Calculated properties

InGaAlN$_3$ (space group P2$_1$, #4) by PBEsol -> a 5.659 Å, lattice parameter b 5.273 Å, c lattice constant 5.663 Å, density ρ 5.747 g cm⁻³, mean NN distance 1.944 Å, β (conventional cell) 119.9 °
NbMo3Se8 (space group Pmm2) by PET-OMat-S (machine-learned potential) (remark: doubtful: it includes the strain energy of another functional's geometry) -> ΔE$_f$ -0.7 eV/atom
ThCd$_3$, thin (0001)-oriented layer, with a thickness of about 10 Å by PBEsol -> WF 3.6 eV
Ta$_3$WN$_4$ (space group P-6m2, #187), Ta$_{\mathrm{W}}^{0}$, 32-atom supercell, referenced to the pure elements by r2SCAN -> energy of formation -2.8 eV
TiAl3-type TaGa$_3$, (100) face, 7.6 Å thick film by PBEsol -> WF 4.5 eV
tetragonal LaOCl (space group P4/nmm), S substituting for Cl, 1 in 8 by WC (remark: doubtful: it includes the strain energy of another functional's geometry) -> substitution energy E$_{sub}$ 3.0 eV
RuCuAl4 (space group I422) by vdW-DF-cx (remark: doubtful: it includes the strain energy of another functional's geometry) -> ΔE$_f$ -0.3 eV/atom
barium zirconate (space group I4/mcm, #140) by r2SCAN+rVV10 -> atomic volume 15 Å3/atom; vs lab value: BaZrO3 (Pm-3m): volume 14.73 Å³/atom (diffraction)
CsTlSnCl$_6$ (space group F-43m, #216) by LDA -> ΔE$_f$ -1.7 eV/atom
BiSbTe$_3$, ultrathin sheet by rSCAN -> calculated largest eigenvalue gap in the neighborhood of the Fermi level 1.010 eV, calculated gap between the highest occupied and lowest unoccupied levels 1.010 eV
CdNiTiTe$_4$ (space group R3m, #160), ultrathin sheet, 2L by LDA -> cleaving energy 0.3 J/m²
titanium monosilicide (space group Cmmm, #65), Ni$_{\mathrm{Si}}$, 1 out of 16 by r2SCAN -> a 3.738 Å, lattice parameter b 3.987 Å, c lattice constant 3.829 Å, mean distance between the dopant and its 12 nearest neighbours 2.695 Å, relative variation of the volume per atom -1.116 %
NbWSe4 (space group P-3m1) by PBE+D3(BJ) -> a 3.349 Å, c lattice constant 25.37 Å
chalcopyrite copper gallium diselenide, (110) face, 6.0 Å thick film by PBE -> specific surface energy 0.3 J/m²
Ta$_2$Nb$_4$C$_3$ (space group Cm, #8) by LDA -> mean density of states in a window of roughly ±0.4 eV centred on E$_F$ 0.440 states/eV per atom
PdSeS (space group Pca2$_1$, #29), (100) face, 5.8 Å thick film by PBE -> calculated E$_g$ 0.7 eV; vs lab value: bulk PdSeS (PdS2 type): band gap 0.65 eV
chalcopyrite silver gallium selenide by LDA -> calculated gap between the highest occupied and lowest unoccupied levels 0.074 eV
Al3PAs2 (space group Cc), (010) surface, 11.9 Å film by HSE06@PBE -> calculated E$_g$ 1.7 eV
MgCd$_2$ZnO$_4$ (space group Pm, #6), O$_{\mathrm{i}}^{0}$, 32-atom simulation cell by PBEsol -> displacement d$_{max}$ of the most displaced host atom 0.890 Å
hexagonal rubidium antimonide (space group P6$_3$/mmc, #194) by PBEsol -> a 6.286 Å, c lattice constant 11.12 Å, density ρ 3.301 g cm⁻³, mean NN distance 3.660 Å, minimum nearest-neighbour distance 3.629 Å; vs lab value: a = 6.28, c = 11.18 Å (powder, X-ray diffraction); Rb3Sb (cubic): density 3.64 g/cm³ (X-ray density)
2H-tungsten ditelluride (space group P6$_3$/mmc, #194) by optB88-vdW (remark: doubtful) -> harmonic mean of the directional hole effective masses 0.506 m0
dimanganese phosphide (space group P-62m, #189), Te$_{\mathrm{P}}$ (site 1 of 2), 1 out of 9 by PBE -> mean density of states in a window of roughly ±0.4 eV centred on E$_F$ 0.867 states/eV per atom, spin polarization near the Fermi level 24.25 %, cell spin magnetic moment 32.34 μB, largest local spin magnetic moment μ$_{spin}$ 2.721 μB
MgZn$_5$O$_6$ (space group Cm, #8) by PBE -> calculated largest eigenvalue gap in the neighborhood of the Fermi level 1.098 eV, calculated gap between the highest occupied and lowest unoccupied levels 1.098 eV
HfTaMoNb$_2$C$_5$ (space group Imm2, #44) by PBE -> calculated E$_g$ 0.0 eV